First-principles data

crystal, space group, system, method, remark, result, experiment
Cs2KRbAu4Se4, Imm2, -2% uniaxial strain along [100], TASK, -, calculated band gap 3.07 eV, -
BPbTi3, Pm-3m, -, GGA-PBEsol, -, mean density of states in a window of roughly ±0.2 eV centred on EF 0.743 states/eV per atom; Hill-averaged shear modulus GH 83.07 GPa; polycrystalline Young's modulus (Hill) 206.4 GPa; C11 283.8 GPa; C12 58.07 GPa; C44 67.55 GPa, -
HfO2, P42/nmc, -, GGA-PBEsol, doubtful: two programs disagree under PBEsol, directionally averaged lattice thermal conductivity κL at 300 K 4.706 W/mK; lattice thermal conductivity perpendicular to the c axis at 300 K 5.059 W/mK; Tr(κL)/3 at 300 K with zero isotopic mass variance 4.710 W/mK, "HfO2 (monoclinic, P21/c): thermal conductivity 1.14 W/(m K); HfO2 (phase not stated): thermal conductivity 1.73 W/(m K) (ceramic)"
AlCuY2, P4/mmm, -, PET-OMAD-S (machine-learned potential), without LO-TO splitting, highest-frequency Γ mode without LO–TO splitting 241 cm^-1, -
CuNaS, F-43m, -, PET-MAD-S 1.6+D3(BJ) (machine-learned potential), doubtful: the cell is unstable against strain in DFT, C11 98.31 GPa; C12 33.34 GPa; C44 -57.45 GPa, -
lanthanum oxybromide, P4/nmm, P = 0.5 GPa, HSE, -, volume 21.9 Å³ per atom, LaOBr (P4/nmm) at ambient pressure: volume 21.31 Å³/atom (diffraction)
fluorite-type chromium dioxide, Fm-3m, -, HSE, without LO-TO splitting, highest-frequency Γ mode without LO–TO splitting 649 cm^-1, CrO2 (P42/mnm): highest zone-centre phonon 682 cm⁻¹ (polarized Raman spectroscopy)
YFI2, P63/mmc, -, DFT-LDA, -, harmonic mean of the directional hole effective masses 0.584 m_0; Hill-averaged shear modulus GH 18.68 GPa; polycrystalline Young's modulus (Hill) 47.65 GPa; C11 102.4 GPa; C12 41.18 GPa, -
HgMg2S5Zn2, R3m, -, GGA-PBEsol, doubtful, ε∞ (isotropic average) 5.829; directionally averaged long-wavelength refractive index 2.414, -
Ca2GaIr2Si, P4mm, -, r2SCAN+rVV10, -, mean density of states in a window of roughly ±0.4 eV centred on EF 0.390 states/eV per atom, -
double perovskite Cs2F6InK, -, -, HSE, -, calculated minimum direct energy gap 7.884 eV, -
SnCdHgZnS4, Pm, -, GGA-PBEsol, doubtful, harmonic mean of the directional hole effective masses 1.411 m_0, -
AlB3P4, R3m, -, GGA-PBEsol, -, bulk modulus B0 125 GPa, -
BrFr2I4P, I4mm, -, PBE0, -, bulk modulus B0 7 GPa, -
BiLiRb2, Cmcm, -, HSE, -, electron effective mass 0.13 m_0, -
KAuH3, I4/mmm, -, HSE, -, calculated band gap 2.82 eV, -
ordered Sr0.75Ba0.25S, Cmmm, -, DFT-LDA, -, formation energy from the elements -2.44 eV atom⁻¹, -
Ni2Ti, Cmcm, uniaxial [010] strain of +2%, r2SCAN+rVV10, "doubtful: the average over energy may be far from the value at the Fermi level itself, and can even change the other way", mean density of states in a window of roughly ±0.2 eV centred on EF 0.846 states/eV per atom, -
AgBaBiS3, P21/m, -, PET-MAD-S 1.6 (machine-learned potential), -, volume 26.5 Å³ per atom, -
C2La6SiSn, Fm-3m, -, vdW-DF3-opt1, -, volume 27.0 Å³ per atom, -
HfZr4, I4/m, -, r2SCAN+SOC, -, volume 23.1 Å³ per atom, -
Bi2GeS, I-42d, -, PET-MAD-S 1.6 (machine-learned potential), -, formation energy from the elements 0.23 eV atom⁻¹, -
ZrSnS2Te2, P3m1, -, r2SCAN+D3(BJ), without LO-TO splitting, highest-frequency Γ mode without LO–TO splitting 303 cm^-1, -
ordered Al2Se1.5S1.5, Cm, uniaxial [001] strain of -0.5%, PET-OMAD-S+D3(BJ) (machine-learned potential), -, lowest zone-centre optic mode frequency (negative when imaginary) 53.63 cm^-1, -
Ti3Mg2, R-3m, "-2.4% biaxial strain in the (0001) plane, other dimensions held", r2SCAN+D3(BJ), -, magnetic moment 0.42 μ_B/atom, -
AsCa4CsP2, P4/mmm, -, MACE-MPA-0 (machine-learned potential), -, volume 34.1 Å³ per atom, -
BrI2Lu, P21/m, -, HSE06+D3(BJ), without LO-TO splitting, highest-frequency Γ mode without LO–TO splitting 167 cm^-1, -
Zn3BiI3, Pm, -, BEEF-vdW, -, formation energy from the elements -0.48 eV atom⁻¹, -
rhombohedral aluminium carbide, -, uniaxial [11-20] strain of +2.4%, PET-OMAD-S (machine-learned potential), -, energy difference ΔE with respect to the unstrained lattice 4.977 meV/atom; uniaxial stress (tension positive) 5.757 GPa, -
K2PbZrTe4, P2/m, -, TPSSh, -, calculated band gap 0.77 eV, -
ordered In0.25Ga0.75N, Pm, -, GGA-PBEsol, -, volume 12.3 Å³ per atom, -
ordered Mg0.75Cd0.25O, C2/m, -, RPA@r2SCAN, -, formation energy from the elements -2.55 eV atom⁻¹, -